Calculated properties

crystal & symmetry & case & functional & calculated lowest direct band-gap energy E$_{dir}$ [eV] & experiment \\
\hline
rock-salt AgCl (001) surface & Fm-3m, No. 225 & 11.2 Å film & PBE+D3 & 2.211 & bulk AgCl (Fm-3m): smallest direct gap = 5.1 eV (roughly, at an unstated temperature, from the absorption edge) \\